{"formula": "cubic Ti2TcIr", "sg": "Fm-3m", "case": "(331) slab", "xc": "r²SCAN+rVV10", "workfunction [eV]": 4.19}
{"formula": "triclinic Bi(N3)3", "sg": "P-1", "case": "(010) slab", "xc": "HSE06, as a correction to r²SCAN+rVV10", "ionisation potential at the HSE06 level [eV]": 7.49, "electron affinity (EA) from the HSE06 hybrid functional [eV]": 4.49}
{"formula": "hexagonal La5Sn3", "sg": "P63/mcm", "xc": "r²SCAN+rVV10", "shear modulus G [GPa]": 27, "elastic modulus (E) [GPa]": 69}
{"formula": "rhombohedral ScZrP2", "sg": "R-3m", "xc": "r²SCAN", "density ρ [g/cm3]": 4.43, "signed distance to the hull of all other phases (positive above) [meV atom⁻¹]": 7, "E_coh [eV atom⁻¹]": 5.75, "D(E_F) [per eV per atom]": 0.38}
{"formula": "LiHfSe2", "sg": "P-3m1", "xc": "r²SCAN", "density ρ [g/cm3]": 7.20, "signed distance to the hull of all other phases (positive above) [meV atom⁻¹]": 13, "E_coh [eV atom⁻¹]": 4.72, "D(E_F) [per eV per atom]": 0.34}
{"formula": "monoclinic ZnMoO4", "sg": "P2/c", "xc": "r²SCAN+U (on a learned potential's structures, which DFT didn't relax again where its forces were small, with any size correction from that potential's own relaxations)", "remark": "here with no correction for the supercell's size", "V_O hopping barrier E_mig for the easiest percolating pathway [eV]": 1.00}
{"formula": "rhombohedral ordered In1.9375Ga0.0625O3", "sg": "R3", "xc": "r²SCANh", "V/N [Å³ per atom]": 12.5}
{"formula": "Mn3Ga2Al2", "sg": "I4/mmm", "xc": "r²SCAN", "V/N [Å³ per atom]": 14.3}
{"formula": "Heusler Ru2TaGa", "sg": "Fm-3m", "xc": "r²SCAN", "V/N [Å³ per atom]": 14.5}
{"formula": "monoclinic AgBiO2", "sg": "P21/m", "xc": "a fit to the RPA's screening (on r²SCAN's bands)", "range-separation parameter μ [Å⁻¹]": 1.29}
{"formula": "orthorhombic Gd4Mo4O11", "sg": "Pbam", "xc": "r²SCAN", "V/N [Å³ per atom]": 13.0, "expt.": "volume = 12.93 Å³/atom (293 K, diffraction)"}
{"formula": "monoclinic Pr7GaNb8O32", "sg": "C2", "xc": "r²SCAN", "density ρ [g/cm3]": 5.99, "signed distance to the hull of all other phases (positive above) [meV atom⁻¹]": 47}
{"formula": "Hg2TeO5", "sg": "C2/c", "xc": "r²SCAN", "enthalpy of formation [eV atom⁻¹]": -0.73}
{"formula": "Cs12MnIr3F28", "sg": "Immm", "case": "(110) surface", "xc": "r²SCAN", "remark": "perhaps lowered by a distortion", "surface energy [J m⁻²]": 0.29}
{"formula": "tetragonal ZrNb2Al4", "sg": "I4/mmm", "case": "(101) slab", "xc": "r²SCAN", "DFT-r2SCAN CO adsorption energy [eV]": -1.848}
{"formula": "tetragonal InSi2Sb", "sg": "I-42d", "xc": "r²SCAN+rVV10", "density ρ [g/cm3]": 4.48, "E_coh [eV atom⁻¹]": 3.55}
{"formula": "cubic Co21Sn2B6", "sg": "Fm-3m", "xc": "r²SCAN", "enthalpy of formation [eV atom⁻¹]": -0.08}
{"formula": "LaZrSbO6", "sg": "P312", "xc": "r²SCAN", "V/N [Å³ per atom]": 14.5}
{"formula": "triclinic Ba7Sr8BiO2(O2)15", "sg": "P1", "xc": "r²SCAN", "enthalpy of formation [eV atom⁻¹]": -1.97}
{"formula": "rhombohedral BiGa7Rh8F48", "sg": "R-3", "xc": "r²SCAN0", "magnetization M [μ_B/atom]": 0.00}
{"formula": "monoclinic Zn2BeO3", "sg": "Cc", "xc": "DD-r²SCANH with spin-orbit coupling", "minimum direct energy gap less the fundamental gap with the dielectric-dependent hybrid DD-r²SCANH [eV]": 0.00}
{"formula": "tetragonal Zr8Ge7WO32", "sg": "I-4", "xc": "HSE06", "theoretical E_gap [eV]": 2.16}
{"formula": "Mg2Ge2As3P", "sg": "C2", "case": "interstitial Ga", "xc": "r²SCAN, against HSE06's band edges", "donor ionisation energy (E_C − E_D) [eV]": 0.60, "acceptor transition level relative to the valence band maximum [eV]": 1.18, "trap depth of the deepest defect level, relative to the nearest band edge [eV]": 0.60}
{"formula": "monoclinic ScHf3N4", "sg": "C2/m", "xc": "r²SCAN", "shear modulus G [GPa]": 181, "elastic modulus (E) [GPa]": 443}